Simulation summary

DFT (PBEsol) predicts that KH2PO3S (Cm) (+2% biaxial strain in the (001) plane) has a calculated minimum vertical band gap of 4.585 eV.
HSE06+D3 gives C6H18BGaO (P21/c) (at 0.5 GPa) an a-axis lattice constant of 10.96 Å, a b-axis lattice constant of 7.494 Å, a c of 12.04 Å, a density ρ of 1.401 g/cm3, an average nearest-neighbor distance ⟨d_NN⟩ of 1.154 Å and a minimum first-shell coordination distance d_min of O of 1.448 Å. Measurements on C6H18BGaO (P21/c) find a = 11.531, b = 7.647, c = 12.552 Å (single crystal, 190 K, single-crystal X-ray diffraction, on the paper's own axes).